{"compound": "Ti2WAl", "space_group": "Fm-3m, cubic", "method": "r2SCAN", "EPC constant λ": 0.429, "electronic mean free path ℓ at room temperature [nm]": 4.054}
{"compound": "copper cadmium germanium sulfide", "space_group": "I-42m, tetragonal", "method": "HSE06", "average volume per atom [Å^3/atom]": 20.1, "experiment": "Cu2CdGeS4 (Pmn21): volume 19.85 Å³/atom (diffraction)"}
{"compound": "Au2Cu", "space_group": "Immm, orthorhombic", "system": "lattice fixed to that of Au2Ag", "method": "PET-OMAD-S (machine-learned potential)", "remark": "without LO-TO splitting", "highest-frequency Γ mode without LO–TO splitting [cm-1]": 115}
{"compound": "Rh3PtGa2", "space_group": "P2/m, monoclinic", "method": "HSE06", "mean density of states in a window of roughly ±0.2 eV centred on EF [states/eV per atom]": 0.475, "GH [GPa]": 84.96, "VRH Young's modulus [GPa]": 227.1, "VRH Poisson's ratio": 0.337, "aggregate compressional wave velocity VP [km s⁻¹]": 5.181, "polycrystalline transverse sound velocity [km s⁻¹]": 2.572}
{"compound": "Ca2La4CoNi3", "space_group": "Cm, monoclinic", "system": "ε_biax = +2% in the (001) plane", "method": "PBEsol", "mean density of states in a window of roughly ±0.2 eV centred on EF [states/eV per atom]": 0.841, "E(ε) − E(0) [meV/atom]": 4.779, "direction-averaged in-plane stress σip (positive for tension) [GPa]": 1.376}
{"compound": "LuScAu2O6", "space_group": "P2/m, monoclinic", "method": "SevenNet-0 (machine-learned potential)", "B0 [GPa]": 120}
{"compound": "L21 TiNi2In", "method": "PET-OMat-S (machine-learned potential)", "ΔHf [eV per atom]": -0.35, "experiment": "formation enthalpy -0.295 eV per atom (by high-temperature direct reaction calorimetry)"}
{"compound": "AlB2N3", "space_group": "I-4m2", "system": "-0.5% biaxial strain in the (001) plane", "method": "PBEsol", "average volume per atom [Å^3/atom]": 7.2}
{"compound": "ordered BaMg0.5Cd0.5ZnAu2", "space_group": "C222, orthorhombic", "method": "rVV10", "mean density of states in a window of roughly ±0.4 eV centred on EF [states/eV per atom]": 0.450}
{"compound": "HfPtS4", "space_group": "P-3m1", "method": "r2SCAN+D3(BJ)", "remark": "without LO-TO splitting", "highest-frequency Γ mode without LO–TO splitting [cm-1]": 343}
{"compound": "MgNi2In", "space_group": "P6_3/mmc, hexagonal", "method": "HSE03", "calculated band gap [eV]": 0.00}
{"compound": "YSc2InN4", "space_group": "I4/mmm, tetragonal", "system": "under uniaxial strain of +2% in the [110] direction", "method": "PBEsol on HSE06 bands + SOC", "remark": "doubtful", "average electron mobility perpendicular to the stress at room temperature [cm²/(V s)]": 166.8}
{"compound": "V2RhGa", "space_group": "P4/mmm, tetragonal", "method": "r2SCAN+SOC", "mean density of states in a window of roughly ±0.2 eV centred on EF [states/eV per atom]": 0.994}
{"compound": "ZnSiSe3", "space_group": "R-3", "method": "optB86b-vdW", "average electron effective mass [m_0]": 0.09}
{"compound": "FrTl2NbSeS3", "space_group": "Cm", "method": "PBEsol", "direction-averaged optical dielectric constant": 6.268, "mean long-wavelength refractive index": 2.504}
{"compound": "MgCd2Hg2Te5", "space_group": "I-4m2", "method": "HISS", "calculated band gap [eV]": 1.35}
{"compound": "CaLa2SnO6", "space_group": "R3, rhombohedral", "method": "HSE06", "calculated Eg^dir [eV]": 5.823}
{"compound": "Pb2CdSeS2", "space_group": "C2/c, monoclinic", "method": "SevenNet-0 (machine-learned potential)", "B0 [GPa]": 51}
{"compound": "Hf2SnS2Se4", "space_group": "P3m1, trigonal", "system": "under uniaxial strain of +2% in the [11-20] direction", "method": "rVV10", "E(ε) − E(0) [meV/atom]": 3.146, "axial stress under uniaxial loading (tensile positive) [GPa]": 1.974}
{"compound": "HfTiOS", "space_group": "P-3m1, trigonal", "method": "HSE06", "mean density of states in a window of roughly ±0.2 eV centred on EF [states/eV per atom]": 0.471}
{"compound": "BaSrAsBr", "space_group": "R3m, rhombohedral", "method": "PET-OMAD-S (machine-learned potential)", "B0 [GPa]": 25}
{"compound": "La2Rh2Ag", "space_group": "P2/m, monoclinic", "method": "PBEsol", "remark": "doubtful: it relaxed to a cell whose proportions differ from the given one's by over 8%", "mean density of states in a window of roughly ±0.2 eV centred on EF [states/eV per atom]": 0.643, "GH [GPa]": 19.03, "VRH Young's modulus [GPa]": 52.96, "VRH Poisson's ratio": 0.392, "aggregate compressional wave velocity VP [km s⁻¹]": 3.520, "polycrystalline transverse sound velocity [km s⁻¹]": 1.485}
{"compound": "AlGaSb2", "space_group": "P-4m2", "method": "r2SCAN", "average volume per atom [Å^3/atom]": 29.2}
{"compound": "3R-tungsten disulphide", "space_group": "R3m, rhombohedral", "system": "under uniaxial strain of +2.4% in the [1-100] direction, other dimensions fixed", "method": "GFN1-xTB (tight binding)", "remark": "doubtful: it relaxed to a cell whose proportions differ from the given one's by over 8%", "E(ε) − E(0) [meV/atom]": 5.980, "axial stress under uniaxial loading (tensile positive) [GPa]": 4.569}
{"compound": "Y3ScO", "space_group": "Pm-3m, cubic", "method": "HSE06", "mean density of states in a window of roughly ±0.2 eV centred on EF [states/eV per atom]": 0.956}
{"compound": "L10 FePt", "space_group": "P4/mmm", "method": "HSE06", "remark": "without LO-TO splitting", "highest-frequency Γ mode without LO–TO splitting [cm-1]": 240}
{"compound": "ZrCu2Sn", "space_group": "Fm-3m, cubic", "method": "PBEsol", "mean density of states in a window of roughly ±0.2 eV centred on EF [states/eV per atom]": 0.430, "average Fermi velocity [10⁵ m/s]": 4.836, "GH [GPa]": 32.26, "VRH Young's modulus [GPa]": 89.39, "elastic stiffness c11 [GPa]": 155.3, "elastic stiffness c12 [GPa]": 117.2}
{"compound": "ordered Rh2Al0.5Ga0.5Si2", "space_group": "C2/m, monoclinic", "method": "HSE06", "average volume per atom [Å^3/atom]": 14.4}
{"compound": "Sc2ZnAl3", "space_group": "R-3m, rhombohedral", "system": "ε_biax = -0.75% in the (0001) plane", "method": "HSE06", "mean density of states in a window of roughly ±0.2 eV centred on EF [states/eV per atom]": 0.534, "E(ε) − E(0) [meV/atom]": 1.377, "direction-averaged in-plane stress σip (positive for tension) [GPa]": -1.639}
{"compound": "CaCuZn2", "space_group": "R3m, rhombohedral", "method": "HSE06", "average volume per atom [Å^3/atom]": 20.6}
{"compound": "Ge3Si4C7", "space_group": "R3m", "method": "r2SCAN+rVV10+SOC", "directional harmonic mean hole mass ⟨1/mh*⟩⁻¹ [m_0]": 0.556}
{"compound": "Sr3Y2O6", "space_group": "I4/mmm, tetragonal", "method": "PBEsol", "directional harmonic mean hole mass ⟨1/mh*⟩⁻¹ [m_0]": 1.377}